Computed values

In2Al3P4As [R3m], (11-20) surface, 4.0 Å film; PBEsol; VBM depth below vacuum 5.72 eV
Pt₂S₂Se₄Sn, sheet; r2SCAN; VBM depth below vacuum 6.26 eV
alpha-cristobalite O₂Si, (001) face, 5.3-Å-thick slab; PBEsol; VBM depth below vacuum 7.73 eV; vs experimental value: O2Si (amorphous): ionisation energy 9.4 eV
hexagonal GeSb2Te4 [R-3m], sheet, 1 layer; r2SCAN; VBM depth below vacuum 5.01 eV
Al₂As₂GaN [Imm2, no. 44], (100) face, 7.6-Å-thick slab; r²SCAN+D3(BJ); VBM depth below vacuum 5.45 eV
S₂Se₂SnZr, sheet; r2SCAN; VBM depth below vacuum 6.55 eV
CuPt-ordered AlAs₂Ga, (112̄0) face, 6.0-Å-thick slab; HSE06@PBE; VBM depth below vacuum 5.54 eV
Ge₂SbScSe₅ [P3m1, no. 156], sheet, 1L; rev-vdW-DF2 (remark: doubtful); VBM depth below vacuum 5.11 eV
Ga₅InS₂Se₄, sheet; HSE06@PBE (remark: doubtful); VBM depth below vacuum 6.39 eV
rutile O₂Sn [P4₂/mnm, no. 136], (100) face, 4.8-Å-thick slab; PBEsol; VBM depth below vacuum 8.04 eV; vs experimental value: O2Sn (rutile, P42/mnm): ionisation energy 8.5 eV
SZn, (10-10) film, thickness ≈ 13 Å, O substituted for the outermost S; r2SCAN; VBM depth below vacuum 5.80 eV
monoclinic Ga₂O₃, (100) face, 6.0-Å-thick slab; PBEsol; VBM depth below vacuum 7.10 eV
CdCl₈HgZn₂, sheet; HSE03; VBM depth below vacuum 8.33 eV
zinc blende GeSi, (110) face, H-terminated 5.9 Å slab; r2SCAN; VBM depth below vacuum 4.84 eV
LuNaSSe [I4₁md, no. 109], (100) face, 11.2-Å-thick slab; r2SCAN; VBM depth below vacuum 5.34 eV
CdS₂Zn, (11-20) film, around 8 Å in thickness, indices relative to the ordered structure's axes; WC; VBM depth below vacuum 6.13 eV
ilmenite CdO₃Sn, (0001) face, 15.0-Å-thick slab; vdW-DF-cx; VBM depth below vacuum 6.34 eV
3R-MoSe₂ [R3m, no. 160], sheet, 2 ML; HSE06@PBE (remark: doubtful); VBM depth below vacuum 5.14 eV
CuPt-ordered InGaSb2 [R3m], (11-20) surface, 4.5 Å film; PBE; VBM depth below vacuum 4.83 eV
In3PAsSb [P3m1], (11-20) surface, 8.7 Å film; HSE06; VBM depth below vacuum 5.25 eV
rock-salt BaO [Fm-3m], (110) surface, 11.7 Å film; HSE06@PBE; VBM depth below vacuum 3.80 eV; vs experimental value: BaO (Fm-3m): ionisation energy 5 eV (photoemission threshold)
AlIn5As6 [Cm], (010) surface, 12.7 Å film; RPBE; VBM depth below vacuum 4.77 eV
3R-GaSe, sheet, 1L; PBE+D4; VBM depth below vacuum 5.85 eV; vs experimental value: GaSe (phase not stated): ionisation energy 5.4 eV
Bi₅SbTe₉ [Cm, no. 8], sheet, 1L; PBE0@PBE; VBM depth below vacuum 5.81 eV
CaCl2 [Fm-3m], (111) surface, 11.5 Å film; PW91; VBM depth below vacuum 7.40 eV
cuprite Cu₂O, (111) face, 10.0-Å-thick slab; PBE; VBM depth below vacuum 4.85 eV; vs experimental value: ionisation energy 5.78 eV ((111) face, 90 K, 6 eV laser photoemission)
In₂SSe [R3m, no. 160], sheet, 3 ML; PBE+D3(BJ) (remark: doubtful); VBM depth below vacuum 5.47 eV
Te2Se [C2], (100) surface, 7.2 Å film; r2SCAN (remark: doubtful: the k-points may have missed a band edge, or a crossing of bands); VBM depth below vacuum 5.00 eV
AsLiSe₂ [C2/m, no. 12], (110) face, 10.9-Å-thick slab; HSE06+D3(BJ); VBM depth below vacuum 5.47 eV
Cd₂Cl₆Zn [C2/m, no. 12], sheet, 1L; PBEsol+D3(BJ); VBM depth below vacuum 7.90 eV
rutile O₂Ti, (110) face, 6.4-Å-thick slab; LDA; VBM depth below vacuum 7.82 eV; vs experimental value: ionisation energy 8.2 eV ((110) face)
AsGaInN, (11-20) film, around 8 Å in thickness, indices relative to the ordered structure's axes; PBE+D3(BJ); VBM depth below vacuum 5.08 eV